Computed values

In the lab, Nb2AlC (P63/mmc) shows a = 3.107, c = 13.888 Å (X-ray diffraction). According to r²SCAN, Nb2AlC MAX phase (P63/mmc) has a lattice constant a of 3.103 angstrom and a lattice parameter c of 13.95 angstrom.

At the r²SCAN level, TiW2Mn (P4/nmm) shows a lattice constant a of 4.344 angstrom, a lattice parameter c of 6.181 angstrom, a volumetric mass density of 13.40 g/cm^3, a mean NN distance of 2.632 angstrom and a minimum interatomic distance of 2.599 angstrom.